Computed values

Na2ScTiS4 [P2/m] | PBEsol+U+SOC | net magnetization: 0.1 μB per atom
Hf₂N₂O [C2/m, #12], +2% equibiaxial strain in (001), other strain components zero | HSE06@PBE | computed energy band gap: 3.2 eV
MgC12, sheet | r2SCAN+rVV10 (remark: doubtful: it includes the strain energy of another functional's geometry) | heat of formation: 0.1 eV per atom
GePbC [I41md] | DFT-HSE06 | average volume per atom: 21 Å³/atom
SrNi₂In₂ [C2/m, #12] | DFT-r2SCAN | average volume per atom: 21 Å³/atom
C₄H₅N₃Se [P1̄, #2] | DFT (LDA) | effective mass of electrons: 1.88 mₑ
PtSn₂ [I4/mcm, #140] | MACE-MPA-0 (machine-learned potential) | average volume per atom: 22 Å³/atom [observed: PtSn2 (Fm-3m): volume = 22.19 Å³/atom (diffraction)]
MnCo₃Fe₂Ni₂ [P4̄m2, #115] | DFT-r2SCAN (remark: not the ground state; doubtful) | average volume per atom: 11 Å³/atom
NbVN₂ [Fdd2, #43] | WC (remark: doubtful: it includes the strain energy of another functional's geometry) | ΔE vs. Imm2 order: 6.613 meV/atom
MnSn₂O₂Cl₂ [C2/m, #12], spin-parallel state | LDA+U | maximum site-projected spin moment: 4.020 Bohr magnetons
Sr₂Ag₂MnO₂Se₂ [I4/mmm, #139] | PET-OMat-S (machine-learned potential) | average volume per atom: 19 Å³/atom
AgC₂N₃ [Pnma, #62], -3% isotropic strain within the (001) plane | DFT-r2SCAN | strain energy: 2.812 meV/atom | average in-plane stress (tensile positive): -0.882 GPa
CuSn₂Sb₃ [Cm, #8] | DFT-HSE06 | electronic density of states near the Fermi level (within about 0.4 eV): 0.133 states/eV per atom
Cd3Hg4S3Se4 [R3m] | DFT-r2SCAN | average volume per atom: 22 Å³/atom
Sc₄C₃P [R3̄m, #166] | TM | electronic density of states near the Fermi level (within about 0.2 eV): 0.606 states/eV per atom
W₂Sn₃S₆Se₄ [P3m1, #156] | rev-vdW-DF2 | average volume per atom: 22 Å³/atom
As₅P, 2D form, in-plane strain: +3%, biaxial | DFT-HSE06 | computed energy band gap: 0.9 eV
IrPd5Si3 [I-4m2] | DFT (LDA) | heat of formation: -0.7 eV per atom
VTe [Cmcm, #63], +1% isotropic strain within the (001) plane | DFT-PBEsol | computed energy band gap: 0.0 eV
orthorhombic NiGe [Pnma, #62], -1% uniaxial strain parallel to [001] | DFT-r2SCAN | computed energy band gap: 0.0 eV
Li₂InNiF₈ [Cmmm, #65] | rev-vdW-DF2 | density ρ: 4.162 g/cm3 | mean nearest-neighbour (NN) spacing: 1.939 angstrom | cell length a: 6.504 angstrom | cell length b: 6.596 angstrom | lattice parameter c: 6.312 angstrom | ⟨d⟩ from the Li site to its 6 NNs: 2.046 angstrom
Al₂B₄N₅P [P3m1, #156] | rVV10 | computed energy band gap: 0.0 eV
NiCd₃ [Pm3̄m, #221] | LDA (VWN) | electronic density of states near the Fermi level (within about 0.2 eV): 0.420 states/eV per atom | mean Fermi velocity ⟨v_F⟩: 8.523 10⁵ m/s
MoIrCuAl₅ [P3m1, #156] | TM | average volume per atom: 15 Å³/atom
O [I4/mmm, #139] | TPSS | electronic density of states near the Fermi level (within about 0.2 eV): 0.387 states/eV per atom | mean Fermi velocity ⟨v_F⟩: 5.598 10⁵ m/s
Sc6Bi2SbTe3 [C2/m], -4.5% biaxial strain in the (001) plane | DFT-HSE06 | electronic density of states near the Fermi level (within about 0.4 eV): 0.418 states/eV per atom | strain energy: 33.92 meV/atom | average in-plane stress (tensile positive): -4.772 GPa
PuI3, sheet | DFT-PBEsol | net magnetization: 1.2 μB per atom
TiNbRu₂Co₂ [Imm2, #44], +2.25% isotropic strain within the (010) plane | DFT-PBEsol | average volume per atom: 14 Å³/atom
MnZnF₄ [P1, #1] | DFT-PBEsol (remark: not the ground state) | average volume per atom: 12 Å³/atom
GaAlB₂As₄ [Imm2, #44] | DFT-r2SCAN | heat of formation: -0.1 eV per atom
CuAlF₆ [P3̄, #147] | DFT-PBEsol (remark: doubtful) | net magnetization: 0.1 μB per atom
RhGa [P2₁3, #198], +2% isotropic strain within the (001) plane | optPBE-vdW | average volume per atom: 15 Å³/atom [observed: unstrained RhGa (Pm-3m): volume = 13.55 Å³/atom (diffraction)]